First-principles data

compound & symmetry & theory & volume [Å³ per atom] & experimental value \\
\hline
SSeSn & Cm, #8 & PBE+D3(BJ) & 24.1 & - \\
ordered Cd0.5Zn0.5S & P-4m2, #115 & Stillinger-Weber (force field) & 22.2 & - \\
cadmium(II) selenide (CdSe) & P63/mmc, #194 & PET-MAD-S 1.6 (machine-learned potential) & 23.2 & CdSe (P63mc): volume 28.05 Å³/atom (diffraction) \\
Hg3In2S6 & P3m1, #156 & vdW-DF2 & 28.5 & - \\